Calculated properties

Formula, Space group, System, experimental value, Theory, Remark, Volume [Å³ per atom]
MgScSn2, P4/mmm, -, -, MS-B86bl, -, 23
sodium hexafluorobismuthate (NaBiF6), R-3, -, volume 16.36 Å³/atom (diffraction), DFT-LDA, -, 14
AlTaW4, Cmmm, -, -, PET-OMAD-S (machine-learned potential), -, 16
LaPt2Si2, I4/mmm, -, -, BEEF-vdW, -, 19
In2Pd2Sn, P-3m1, -, -, DFT (PBEsol), -, 20
KNaLiVTe4, I-4, -, -, r2SCAN+D3(BJ), -, 33
Ag2BaF8Ti, P2/m, at 4 GPa, -, SevenNet-l3i5 (machine-learned potential), -, 15
1T-tantalum(IV) telluride, P-3m1, -, TaTe2 (C2/m): volume 26.32 Å³/atom (diffraction), rVV10, -, 28
AgAl2CuTe4, I-42m, -, -, SCAN, -, 28
In4PAs2Sb, P-4m2, -, -, HSE06 hybrid DFT, -, 29
Au2PtZn3, P4/mmm, -, -, PET-MAD-S 1.6 (machine-learned potential), -, 15
Cl2FK, P4/mmm, -, -, r2SCAN meta-GGA, -, 24
AlPtTi, P63/mmc, -, -, EAM (force field), -, 17
Al2BIn2N5, R3m, -, -, DFT (PBEsol), -, 11
FeB-type HfB, Pnma, -, -, BEEF-vdW, -, 13
BaCa2Te3, P-3m1, -, -, PET-OMAD-S (machine-learned potential), -, 34
ordered Cs0.75Rb0.25Br, Cmmm, +3% uniaxial strain along [001], -, PET-OMAD-S+D3(BJ) (machine-learned potential), -, 42
BaMgC4, Cmmm, -, -, PET-MAD-S 1.6 (machine-learned potential), -, 19
F6NbZn, P312, -, -, r2SCAN+rVV10, -, 12
Cd3S2Te, Imm2, -, -, PET-OMAD-S (machine-learned potential), -, 28
ordered YTe0.5Se0.5, R3m, +0.75% uniaxial strain along [11-20], -, HSE12s, -, 26
potassium hexachloroplumbate(IV) (K2PbCl6), P-3m1, -, -, optB86b-vdW, -, 28
MgSe4Te, P2/c, -, -, HSE06 hybrid DFT, -, 27
In3Ga4P7, R3m, -, -, DFT (PBEsol), -, 22
NaLiZnS2, P3m1, -, -, PET-OMat-S (machine-learned potential), -, 19
HgKLiTe, F-43m, -, -, AM05, -, 28
Ir3Mg, Imm2, -, -, r2SCAN meta-GGA, -, 14
wolframite-type nickel(II) molybdate, P2/c, -2% biaxial strain in the (010) plane, -, DFT (PBEsol), not the ground state, 10
cadmium(II) selenide (CdSe), P63/mmc, -, CdSe (P63mc): volume 28.05 Å³/atom (diffraction), r2SCAN meta-GGA, -, 23
alpha-quartz silicon dioxide, -, +1.5% uniaxial strain along [0001], unstrained SiO2 (P3221): volume 13.03 Å³/atom (diffraction), DFT (PBEsol), -, 13
RbLi5H4At2, C222, -, -, HSE06 hybrid DFT, -, 18
HgAl2, Fm-3m, -, -, DFT (PBEsol), -, 20